Simulation summary

We ran r²SCAN+D3(BJ) on Ga2TeSe (P-3m1, trigonal) (+2.4% equibiaxial strain in (0001)) and found that its computed smallest direct gap is 0.187 eV. In experiments on GaTe0.5Se0.5 (alloy, monoclinic, C2/m), the band gap is 1.8 eV (nanostructure, photoluminescence).